[LDA] Mg4Zn3O7 (space group Cm) (remark: doubtful): hole effective mass (harmonic mean over directions) = 1.371 m₀
[PBE+SOC] In5Sn (space group R32), (0001)-plane biaxial strain: -1% (remark: doubtful: the k-mesh, or the interpolation on it, may be too coarse): density of electronic states g(E) within roughly 0.2 eV on either side of the Fermi level = 0.531 states/eV per atom
[HSE06@PBE] BaSrCaMgSi2O8 (space group P3m1): theoretical Eg^dir = 6.475 eV
[PET-OMat-S (machine-learned potential)] Pt3TeSSe4 (space group Cm) (remark: doubtful: it relaxed to a cell whose proportions differ from the given one's by over 8%): average volume per atom = 22.3 Å3/atom
[PBE+D3(BJ)] W2S3Te (space group Imm2), +0.5% uniaxial deformation along [100]: hole effective mass (harmonic mean over directions) = 1.782 m₀, strain energy per atom = 0.279 meV per atom, stress along the uniaxial loading direction (positive for tension) = 1.012 GPa
[LDA] WIrO4 (space group Cmmm): average volume per atom = 10.7 Å3/atom
[LDA] ScPb3B3 (space group R3m), on the lattice of ScGa3B3: density of electronic states g(E) within roughly 0.2 eV on either side of the Fermi level = 0.641 states/eV per atom
[PW91] CaBaZr2O6 (space group P4/mmm): theoretical bandgap energy = 3.14 eV
[PET-OMat-S (machine-learned potential)] Pt2Pd3Ge2V3 (space group P3m1): average volume per atom = 17.3 Å3/atom
[PBE] MgTi2P2Cl2 (space group Cm): E_f = -0.97 eV per atom
[PBE+SOC] rock-salt SnTe (space group Fm-3m): average volume per atom = 33.4 Å3/atom [measured: volume 31.11 Å³/atom (diffraction)]
[PBE] Ti2Sn2MoSe10, 2D form: density of electronic states g(E) within roughly 0.2 eV on either side of the Fermi level = 0.494 states/eV per atom
[r²SCAN+D3(BJ)] β-SiBr4, +0.75% uniaxial deformation along [001]: electron band mass = 0.73 m₀
[revTPSS] NbWMo2 (space group P2/m), (001)-plane biaxial strain: +2%: density of electronic states g(E) within roughly 0.2 eV on either side of the Fermi level = 0.467 states/eV per atom, ⟨vF⟩ = 7.115 10⁵ m/s, strain energy per atom = 16.01 meV per atom, average in-plane stress (tensile positive) = 8.035 GPa
[PET-OMat-S (machine-learned potential)] beta-quartz SiO2, -0.5% uniaxial deformation along [0001]: average volume per atom = 14.0 Å3/atom [measured: unstrained SiO2 (P6222): volume 13.23 Å³/atom (diffraction)]
[PBEsol] MoGeSi (space group I4mm), -1.2% biaxial strain in the (110) plane (remark: doubtful): density of electronic states g(E) within roughly 0.2 eV on either side of the Fermi level = 0.106 states/eV per atom
[PBEsol] TiSi (space group Cmmm), -1.2% uniaxial strain along [001]: longest Si–neighbour distance in the first coordination sphere = 2.794 angstrom, mean transverse normal strain = 0.456 %
[r2SCAN] Ba2ZrTiO6 (space group P4/mmm), (110)-plane biaxial strain: -1%: cell parameter a = 5.774 angstrom, lattice parameter c = 4.085 angstrom, calculated density = 6.215 g/cm3, average distance from each atom to its closest neighbor = 2.175 angstrom, shortest bond length from Ti to its first coordination sphere = 1.958 angstrom, longest Ti–neighbour distance in the first coordination sphere = 2.043 angstrom
[PBE] LaCr2BO6 (space group R32), [1-100]–[0001] shear strain: +2.25%: highest spin magnetic moment among all atomic sites = 2.546 μ_B, strain energy per atom = 0.526 meV per atom, stress in shear = 0.705 GPa
[PBEsol] NaCrSe2 (space group R-3m) (remark: without LO-TO splitting): top zone-centre optical mode = 265 cm-1
[r2SCAN] Ge3HfNb2O9 (space group P4mm): theoretical bandgap energy = 0.00 eV
[r²SCAN+rVV10] InCr2FeO4I4, 2D form (remark: not the ground state): EA = 5.04 eV
[PET-OMat-S (machine-learned potential)] hexagonal close-packed Zr, (10-10)-plane biaxial strain: +3%: strain energy per atom = 16.79 meV per atom, average in-plane stress (tensile positive) = 4.058 GPa
[PBE] Ba3ZrTi2O9 (space group Amm2): average volume per atom = 14.0 Å3/atom
[BLYP] rock-salt CdS (space group Fm-3m): average volume per atom = 21.9 Å3/atom [measured: CdS (F-43m): volume 24.81 Å³/atom (diffraction)]
[PBE] KLiTaNbO6 (space group R3): theoretical Eg^dir = 2.895 eV
[PBE] TiSi2O6 (space group C2): average volume per atom = 15.1 Å3/atom
[PBEsol] SnSi3O8 (space group P3m1) (remark: without LO-TO splitting): top zone-centre optical mode = 1205 cm-1
[HSE06@PBE] SnSi7 (space group Pm), (001)-plane biaxial strain: -1.5%: theoretical Eg^dir = 0.796 eV
[SevenNet-l3i5+D3(BJ) (machine-learned potential)] HfSSe (space group P3m1): isotropic shear modulus μ (Hill approximation) = 25.20 GPa, aggregate Young's modulus Y (VRH) = 63.43 GPa, C11 = 118.1 GPa, C12 = 34.03 GPa, C13 = 17.53 GPa, C33 = 53.97 GPa
[HSEsol] PbSe, 2D form: theoretical Eg^dir = 1.768 eV
[SevenNet-l3i5+D3(BJ) (machine-learned potential)] Ga2AlN3 (space group P3m1), -0.75% biaxial strain in the (0001) plane: strain energy per atom = 1.644 meV per atom, average in-plane stress (tensile positive) = -3.226 GPa